Computed values

## LiTaO₃ (lithium tantalate) in P4/mbm
DFT (PBE) results
calculated E_gap: 2.4 eV
observed: LiTaO3 (R3c): band gap = 4.5 eV (UV absorption edge)

## ordered LaCl₁.₅I₁.₅ in Amm2
GW (G0W0@PBE) results
calculated E_gap: 4.9 eV

## TiCu in Amm2, -2% uniaxial strain along [100]
revTPSS results
calculated E_gap: 0.0 eV

## K4Br3Cl in Pm-3m
HSEsol results
calculated E_gap: 5.5 eV

## Mn₂Ti Laves phase, +3% uniaxial strain along [1-100]
DFT (PBE) results
calculated E_gap: 0.0 eV

## ordered GaTe₀.₅S₀.₅ in Fmmm, at 3 GPa
DFT (LDA) results
calculated E_gap: 0.0 eV

## SnBeCTe in I2₁2₁2₁, at 3 GPa
DFT (r2SCAN) results
calculated E_gap: 0.0 eV

## ordered In₀.₅Ga₀.₅S in R3m
HSE06@PBE results
calculated E_gap: 1.6 eV

## WZrCo₂O₈ in Amm2
hybrid DFT (HSE06) results
remark: not the ground state
calculated E_gap: 2.8 eV

## zinc-blende aluminum phosphide in F4̄3m
GW (G0W0@PBE) results
calculated E_gap: 2.3 eV
observed: band gap = 2.43 eV

## KHS (potassium hydrogen sulfide) in P2₁/m
HSE06@PBE results
calculated E_gap: 4.5 eV

## PbSc₂SrO₆ in P4/mmm, at 2 GPa
LDA (VWN) results
calculated E_gap: 0.0 eV

## dolomite MgCaC₂O₆, -3.6% biaxial strain in the (0001) plane
GW (G0W0@PBE) results
calculated E_gap: 8.2 eV

## In3GaS4, sheet, -0.5% biaxial strain in its plane
HSE03 results
calculated E_gap: 2.7 eV

## AgCu3O2 in R-3m
PBE0 results
calculated E_gap: 2.5 eV

## ordered HfGe₀.₅Si₀.₅O₄ in I4̄, -3% biaxial strain in the (110) plane
WC results
calculated E_gap: 4.3 eV

## In2GaAl2Sb5 in Cm
HSE06@PBE results
calculated E_gap: 1.0 eV

## SnBi in R-3m
DFT (PBE) results
calculated E_gap: 0.0 eV

## AlB₃N₃As in Imm2
DFT (LDA) results
calculated E_gap: 0.9 eV

## Ga₆Te₃Se₂S, atomically thin sheet
PBE0 results
calculated E_gap: 2.5 eV

## TaTlCa₂O₆ in P4/mmm
HSEsol results
calculated E_gap: 1.0 eV

## In7AlP2As6 in Pm, at 2 GPa
HSE03 results
calculated E_gap: 0.7 eV

## VTaK₂O₆ in Amm2, -2.25% biaxial strain in the (001) plane, other dimensions held
hybrid DFT (HSE06) results
calculated E_gap: 3.4 eV

## ordered Zr₀.₂₅Ti₀.₇₅O₂ in P2
HSEsol results
calculated E_gap: 4.3 eV

## CuZn2As2O8 in P-1, +2.25% biaxial strain in the (010) plane
DFT (PBEsol) results
remark: doubtful
calculated E_gap: 0.6 eV

## ideal β-cristobalite germania
HSEsol results
calculated E_gap: 4.9 eV
observed: GeO2 (rutile, P42/mnm): band gap = 4.68 eV

## AlGa₂Sb₃ in C2/m, +2% biaxial strain in the (001) plane
DFT (PBEsol) results
calculated E_gap: 0.0 eV

## Ti₂VHfO₈ in Pmm2
DFT (PBEsol) results
calculated E_gap: 0.0 eV

## KPb2O6I in Fm-3m
DFT (PBE) results
calculated E_gap: 2.2 eV

## CrCo₂CuO₄ in C2/m, +1% biaxial strain in the (001) plane
DFT (PBEsol) results
calculated E_gap: 0.0 eV

## ordered W₀.₅Mo₀.₅Se₂ in P6̄m2
GFN1-xTB (tight binding) results
calculated E_gap: 1.1 eV
observed: W0.5Mo0.5Se2 (monolayer, P63/mmc): optical gap = 1.65 eV (monolayer, 12 K, photoluminescence)

## Sr2OSe in R-3m
DFT (PBE) results
calculated E_gap: 2.0 eV